DFT results

When WTe2 (Pmn21) is measured, the band gap is 0.07 eV (nanostructure, 1 layer, micro-focus laser ARPES at 30-40 K). Within LDA, 2H-WTe2 (P63/mmc) is found to have a calculated widest DOS gap near the Fermi level EF of 0.851 eV and a calculated energy gap between occupied and unoccupied states of 0.851 eV.
Within r2SCAN, a MoWTa(100) slab (Fmm2) (7.9 Å film) is found to have an average nearest-neighbor distance of 2.616 Å, a z_max − z_min of the slab's atomic positions of 6.389 Å and a shortest nearest-neighbor distance of 2.558 Å.
Within r2SCAN+rVV10, the point defect Ni_Au (next to 5 Au, 4 Sc and 1 V) in Au4VSc (P4/mmm) (1 in 16) (remark: doubtful: it includes the strain energy of another functional's geometry) is found to have a substitution energy E_sub of 0.68 eV.
Within PBEsol, CuNa2Cl3 (I4/mmm) is found to have a ρ of 3.056 g/cm³, an average nearest-neighbor distance of 2.502 Å and a mean interatomic distance between copper and its 6 nearest neighbouring atoms of 2.628 Å.
Within r2SCAN, Cs2Sb2Al2O7 (P-3m1) is found to have a volume per atom of 19.6 A^3/atom.
The point defect V_Al[0] in AlMn3B4 (Pmmm) (32-atom cell, from the pure elements) was studied in PBEsol, where its formation enthalpy equals 2.54 eV.
an AlInCr4C2(11-20) slab (P-6m2) (4.3 Å film) was studied in r2SCAN (remark: doubtful: it includes the strain energy of another functional's geometry), where its E_surf equals 2.11 J/m2.
The point defect V_Cu[0] in NbCu6O8 (Fm-3m) (30-atom cell, from the pure elements) was studied in r2SCAN, where its formation enthalpy equals -0.14 eV.
Within HSE06, CaCo2Si2N (I4/mmm) is found to have a calculated E_gap of 0.00 eV.
A neutral Sc vacancy (3-fold site) in Sc4SeS2 (R-3m) (28-atom cell, from the pure elements) was studied in r2SCAN, where its formation enthalpy equals 2.27 eV.
Within r2SCAN, an In3AsS2(010) slab (Immm) (11.1 Å film) is found to have an average nearest-neighbor distance of 2.707 Å, a z_max − z_min of the slab's atomic positions of 9.232 Å and a shortest nearest-neighbor distance of 2.650 Å.
Within r2SCAN+D3(BJ), the point defect V_Pt[0] (site 2 of 5) in Pt5Se7Te3 (P3m1) (45-atom cell) is found to have an average outward relaxation of the first-neighbor shell around the defect of 0.099 Å and a maximum host-atom displacement Δr_max of 0.203 Å.
Al2Co3B2 (Cmmm) was studied in PBEsol, where its E_f equals -0.46 eV atom⁻¹.
Within r2SCAN+rVV10, the point defect F_i[0] in Bi3SbSe3Te3 (Cm) (30-atom cell) (remark: doubtful: the moment doesn't fit the electron count, so bands are partly filled on this k-mesh) is found to have a net spin magnetic moment per cell of 0.556 Bohr magnetons and a maximum local spin moment of 0.084 Bohr magnetons.
PtRhLa2P2 (P-6m2) was studied in GAM (remark: doubtful: it includes the strain energy of another functional's geometry), where its E_f equals -0.96 eV atom⁻¹.
a CuBa2Ge2O7(100) slab (P-42_1m) (8.5 Å film) was studied in HISS, where its maximum local spin moment equals 0.712 Bohr magnetons.